DFT results

Task: estimate the HSE result for Cu<sub>2</sub>In (space group Cmcm) ((001) biaxial strain, ε = +1.5%).
Answer: density of electronic states g(E) within roughly 0.2 eV on either side of the Fermi level 0.224 states/eV per atom, strain energy E<sub>s</sub> 1.888 meV/atom and average of the two in-plane principal stresses (tension taken as positive) 1.559 GPa

Q: What does rVV10 give for GaBrI<sub>2</sub> (space group P-1) (at p = 2 GPa)?
A: The atomic volume is 33.5 Å3/atom.

Task: estimate the r2SCAN+rVV10 result for 1T-VTe<sub>2</sub> (space group P-3m1) ((0001) biaxial strain, ε<sub>∥</sub> = -4.5%, ε<sub>⊥</sub> = 0).
Answer: total magnetic moment per atom 0.42 μB per atom

Q: What does MS1 give for ScV<sub>3</sub>O<sub>4</sub>Cl<sub>4</sub> (space group Fmm2)?
A: The largest single-site spin moment (m<sub>max</sub>) is 1.869 μ_B.

Q: What does r²SCAN give for In<sub>3</sub>AlGa<sub>3</sub>SbAs<sub>6</sub> (space group Cm)?
A: The enthalpy of formation is -0.39 eV per atom.

Task: estimate the PET-OMAD-S (machine-learned potential) result for Ta<sub>3</sub>In (space group Pm-3n).
Answer: lowest ω<sub>opt</sub>(Γ) (< 0 if imaginary) 66.46 cm^-1

Q: What does N12-SX give for TaNb (space group Cmmm)?
A: The density of electronic states g(E) within roughly 0.2 eV on either side of the Fermi level is 1.068 states/eV per atom and the Fermi velocity averaged over the Fermi surface is 6.805 10⁵ m/s.

Q: What does rVV10 give for HfZrPtSe6 (space group P3m1) (+2.25% shear strain between [11-20] and [1-100]) (remark: without LO-TO splitting)?
A: The maximum zone-center phonon frequency (no LO-TO splitting) is 246 cm^-1.

Q: What does r2SCAN+D3(BJ) give for SnHf<sub>2</sub>S<sub>2</sub>Se<sub>4</sub> (space group C2)?
A: The lowest ω<sub>opt</sub>(Γ) (< 0 if imaginary) is 46.70 cm^-1.

Task: estimate the r2SCAN+D3(BJ) result for Li<sub>2</sub>CdSiSe<sub>4</sub> (space group I-4) (remark: without LO-TO splitting).
Answer: maximum zone-center phonon frequency (no LO-TO splitting) 417 cm^-1

Q: What does MS-B86bl give for β-GaS (space group P63/mmc) (+3% uniaxial strain along [11-20])?
A: The computed band-gap energy is 1.62 eV.
Experimentally, unstrained GaS (P63/mmc) has a band gap of 2.5 eV.

Task: estimate the r²SCAN result for NaCl-type CdS ((111) biaxial strain, ε = +3%).
Answer: lattice constant a 5.523 angstrom, density 5.707 g cm⁻³, average nearest-neighbor distance ⟨d<sub>NN</sub>⟩ 2.762 angstrom, minimum distance from S to its nearest neighbors 2.762 angstrom, distance from S to its farthest first-shell neighbor 2.762 angstrom and relative change in the (111) interplanar spacing -2.618 %
In the lab, unstrained CdS (Fm-3m) shows a = 5.464 Å (powder). In the lab, unstrained CdS (P63mc) shows a density of 4.82 g/cm³ (300 K).